1. PtSr₂H₄ (space group I4/mmm, tetragonal): rSCAN average volume per atom 14.7 Å3/atom
2. In₂Al₅As₆Bi (space group R3m, rhombohedral): MACE-MPA-0 (machine-learned potential) average volume per atom 25.9 Å3/atom
3. Ni₂UGe₂ (space group I4/mmm, tetragonal): DFT-PBEsol lattice parameter a 4.007 Å, lattice parameter c 9.589 Å, ρ 10.80 g/cm³, average nearest-neighbor distance 2.477 Å [measured: a = 4.106, c = 9.464 Å (diffraction)]
4. CrZr₆Sb₂ (space group P6̄2m, hexagonal), -0.5% [11̄00] uniaxial strain: HISS mean density of states in a window of roughly ±0.2 eV centred on EF 0.392 states/eV per atom, E(ε) − E(0) 0.235 meV/atom, uniaxial stress (+ tensile, − compressive) -0.744 GPa
5. Co₉FeIn₂N₃ (space group P3̄m1, trigonal): MS-B86bl total magnetic moment per atom 0.96 μB per atom
6. Sn₃Si₄C₅ (space group P3m1, trigonal): DFT (r2SCAN) mean density of states in a window of roughly ±0.4 eV centred on EF 0.172 states/eV per atom
7. Pd₂PTe₃ (space group P3̄m1, trigonal), at the lattice parameters of Pd₂AsTe₃: MACE-MPA-0 (machine-learned potential) B0 36 GPa
8. orthorhombic cadmium titanium oxide (space group Pnma, orthorhombic), +1.6% [001] uniaxial strain: M08-SO calculated lowest direct band-gap energy E_dir 6.896 eV, median optical excitation energy 10.71 eV [measured: unstrained CdTiO3 (Pnma): band gap = 2.8 eV (powder, diffuse reflectance)]
9. Ti₂Ba₃O₇ (space group Imm2, orthorhombic): r²SCANh calculated energy band gap 3.32 eV
10. Ni₅Mn₃ (space group Cmmm, orthorhombic), +2% [010] uniaxial strain: MEAM (force field) (remark: doubtful: it relaxed to a cell whose proportions differ from the given one's by over 8%) E(ε) − E(0) 1.717 meV/atom, uniaxial stress (+ tensile, − compressive) 2.457 GPa
11. MoRaF₆ (space group R3̄m, rhombohedral), (112̄0)-plane biaxial strain: +2%: mBJ highest spin magnetic moment among all atomic sites 1.715 μB
12. Li₂GeTe₃ (space group Cm, monoclinic), Imm2-ordered: DFT (r2SCAN) average volume per atom 30.4 Å3/atom
13. caesium hexafluorobromate (space group R3̄m, rhombohedral): DFT (LDA) average volume per atom 16.5 Å3/atom [measured: CsBrF6 (R-3): volume = 17.48 Å³/atom (diffraction)]
14. RuPt₉Mg₂ (space group P4/mmm, tetragonal): DFT-PBEsol B0 237 GPa
15. Ti5Cu7 (space group P-3m1): SevenNet-l3i5 (machine-learned potential) C44 33.94 GPa, Poisson's ratio (Voigt–Reuss–Hill average) 0.367, polycrystalline longitudinal elastic wave velocity vl 5.477 km s⁻¹, polycrystalline transverse sound velocity 2.509 km s⁻¹, θD^el 349.4 K
16. CrPt2In (space group P4/mmm): DFT (r2SCAN) isotropic shear modulus μ (Hill approximation) 71.28 GPa, VRH-averaged elastic modulus E 188.1 GPa, highest spin magnetic moment among all atomic sites 3.790 μB, Poisson's ratio (Voigt–Reuss–Hill average) 0.320, polycrystalline longitudinal elastic wave velocity vl 4.347 km s⁻¹, polycrystalline transverse sound velocity 2.239 km s⁻¹
17. Mg₄S₂I₃Br (space group Cm, monoclinic): rVV10 hole effective mass (harmonic mean over directions) 0.543 m0, isotropic shear modulus μ (Hill approximation) 14.70 GPa, VRH-averaged elastic modulus E 37.67 GPa, Poisson's ratio (Voigt–Reuss–Hill average) 0.281
18. HfBaSb₂O₈ (space group C2/m, monoclinic): LAK (remark: doubtful) hole effective mass (harmonic mean over directions) 3.670 m0
19. lithium scandium oxide (space group R3̄m, rhombohedral): GW (G0W0 from PBE) calculated energy band gap 5.27 eV
20. Al₂B₃N₃P₂ (space group R3m, rhombohedral): rev-vdW-DF2 average volume per atom 10.3 Å3/atom
21. HfZr2TiO8 (space group C222), +3% biaxial strain in the (010) plane, other dimensions held: G0W0+BSE binding energy of the first direct exciton 0.622 eV, lowest optically allowed excitonic transition energy 3.955 eV, refractive index at 589 nm including excitonic effects 2.200
22. LiIn3As2S2 (space group P-4m2): TPSSh calculated energy band gap 1.13 eV
23. Co₂Cu₂In₃Sb₃ (space group P3m1, trigonal): HSEsol calculated energy band gap 0.00 eV
24. Mg₂GeSn₃O₆ (space group Cm, monoclinic): MACE-MPA-0 (machine-learned potential) (remark: doubtful: it relaxed to a cell whose proportions differ from the given one's by over 8%; without LO-TO splitting) highest-frequency Γ mode without LO–TO splitting 541 cm-1